DFT results

We ran r2SCAN+SOC on monoclinic TlInF₃ (110) in C2/m, monoclinic (d_slab = 16.7 Å) and found that its calculated minimum vertical band gap is 2.757 eV.
When trigonal SrAg₂Te₂ (112̄0) in P3̄m1, trigonal (d_slab = 6.9 Å) is calculated with GGA-PBEsol, the calculated minimum vertical band gap is 1.270 eV.
When monoclinic GaI₂ in C2, monoclinic is calculated with HSE12s, the calculated minimum vertical band gap is 3.441 eV.
We ran GGA-PBEsol on trigonal TlCdAsBr₆ in P312, trigonal and found that its calculated minimum vertical band gap is 2.624 eV.
We ran HSE06+D3 on a free-standing 2D crystal of monoclinic InGa₅Te₃Se₃ in Cm, monoclinic (1L nanosheet) and found that its calculated minimum vertical band gap is 2.390 eV.
When monoclinic CoPS (110) in P2₁/c, monoclinic (d_slab = 11.3 Å) is calculated with HISS, the calculated minimum vertical band gap is 0.842 eV.
When monoclinic NaPSe₃ in C2/m, monoclinic is calculated with optB88-vdW, the calculated minimum vertical band gap is 1.591 eV.
When a free-standing 2D crystal of orthorhombic ordered GeSe₀.₅Te₀.₅ in Pmc2₁, orthorhombic (2 monolayers) is calculated with HSE (remark: doubtful: the cells may differ in a second way, such as a distortion that only some of them made, so their differences needn't come from the stated change), the calculated minimum vertical band gap is 0.906 eV.
When rhombohedral GeSi₅ (101̄1) in R32, rhombohedral (11.1-Å-thick slab passivated with hydrogen) is calculated with HSE, the calculated minimum vertical band gap is 2.168 eV and the surface formation energy with respect to the bulk and H₂ molecules is 0.250 J/m^2.
We ran r²SCAN on the (110) surface of NaAlSe2 in I-42d (7.0 Å film) and found that its calculated minimum vertical band gap is 3.249 eV.
We ran r²SCAN on orthorhombic K₃H₂F (100) in Immm, orthorhombic (d_slab = 9.7 Å) and found that its calculated minimum vertical band gap is 3.579 eV.
We ran HISS on monoclinic ordered Ga₀.₆Al₀.₄P (100) in C2, monoclinic (d_slab = 12.9 Å) and found that its calculated minimum vertical band gap is 2.224 eV.
When rhombohedral CsInBr₃ (101̄0) in R3̄, rhombohedral (d_slab = 7.0 Å) is calculated with HISS, the calculated minimum vertical band gap is 2.295 eV.
When the (010) surface of Ge3Se2Te in P21/m (10.1 Å film) is calculated with WC, the calculated minimum vertical band gap is 0.551 eV.
When rhombohedral RbBiF₆ (112̄0) in R3̄, rhombohedral (d_slab = 7.8 Å) is calculated with HSE, the calculated minimum vertical band gap is 5.546 eV.
We ran BEEF-vdW on tetragonal ordered Mg₀.₂Zn₀.₈Se (100) in I4̄, tetragonal (d_slab = 4.5 Å) and found that its calculated minimum vertical band gap is 2.307 eV.
We ran HSE on the (001) surface of scheelite-type KTcO4 in I41/a (12.6 Å film) and found that its calculated minimum vertical band gap is 4.778 eV.
We ran r²SCAN on tetragonal ScIn₂AlN₄ (100) in I4̄, tetragonal (d_slab = 4.8 Å) and found that its calculated minimum vertical band gap is 1.043 eV.
We ran r²SCAN on cubic Mg₂NbIr in F4̄3m, cubic and found that its calculated minimum vertical band gap is 0.651 eV.
We ran HSE on a slab model of the (100) surface of KLiS (t ≈ 13 Å, outermost K atoms replaced with Cs) and found that its calculated minimum vertical band gap is 3.084 eV.
We ran HISS on the (010) surface of In3GaP3Sb in Amm2 (12.5 Å film) and found that its calculated minimum vertical band gap is 1.010 eV.
We ran HSE on the (100) surface of α-V2O5 in Pmmn (5.3 Å film) and found that its calculated minimum vertical band gap is 4.397 eV. Experimentally, bulk V2O5 (Pmmn) has a smallest direct gap of 2.3 eV (powder, diffuse reflectance).
When a free-standing 2D crystal of trigonal ordered In₀.₅Ga₀.₅Se in P3m1, trigonal (3 monolayers) is calculated with PBEsol+D3, the calculated minimum vertical band gap is 0.880 eV.
When a sheet of YHBrI in R3m (1 layer) is calculated with HSEsol, the calculated minimum vertical band gap is 4.372 eV.
When monoclinic Ga₂AlBAs₄ (010) in Cm, monoclinic (d_slab = 5.7 Å) is calculated with HSE, the calculated minimum vertical band gap is 0.680 eV.
When orthorhombic ZnTa₂O₆ (100) in Imm2, orthorhombic (d_slab = 5.6 Å) is calculated with HSE, the calculated minimum vertical band gap is 5.413 eV. As measured, bulk ZnTa2O6 (Pbcn) has a band gap of 4.36 eV.
When a free-standing 2D crystal of monoclinic ZrPtSe₂Te₂ in Cm, monoclinic (1L nanosheet) is calculated with rev-vdW-DF2, the calculated minimum vertical band gap is 0.535 eV.
We ran HISS on monoclinic Cs₂BaI₄ (010) in C2/m, monoclinic (d_slab = 7.6 Å) and found that its calculated minimum vertical band gap is 4.240 eV.
When monoclinic LiSnBr₃ in P2₁/m, monoclinic is calculated with HISS, the calculated minimum vertical band gap is 3.794 eV.
We ran HSE on trigonal Pb₂SnS₂Se in P3̄m1, trigonal and found that its calculated minimum vertical band gap is 0.408 eV.
When tetragonal CdZn₂O₃ (100) in I4̄m2, tetragonal (d_slab = 9.9 Å) is calculated with r2SCAN+D4, the calculated minimum vertical band gap is 0.923 eV.
When orthorhombic K₂PdS₂ (010) in Cmc2₁, orthorhombic (d_slab = 17.2 Å) is calculated with HISS+SOC, the calculated minimum vertical band gap is 2.186 eV.